Calculated properties

When Au2TlKI4 [I222] (-3.6% (010) biaxial strain, out-of-plane dimension fixed) is calculated with r²SCAN, the harmonic mean of the directional hole effective masses is 3.555 m₀, the strain energy is 9.169 meV/atom and the average in-plane stress (σxx + σyy)/2 (tensile > 0) is -1.133 GPa.
When ordered Ta0.2Nb0.8As [R-3m] (at p = 6 GPa) is calculated with r²SCAN, the a is 3.692 Å, the length of lattice vector c is 44.53 Å, the mass density is 8.787 g/cm3, the nearest-neighbor distance averaged over all atoms is 2.587 Å and the As-site bond length averaged over the 6 nearest neighbours is 2.598 Å.
We ran AM05 on GaCoRuV [F-43m] and found that its net magnetic moment μ is 0.24 μ_B/atom. When GaCoRuV (alloy, Pm-3m) is measured, the saturation moment per atom is 0.21 μB (5 K, VSM magnetisation isotherm up to 40 kOe).
We ran HSE06 on strontium nickelate [Pm-3m] and found that its average DOS within approximately ±0.2 eV of the Fermi level is 0.290 states/eV per atom.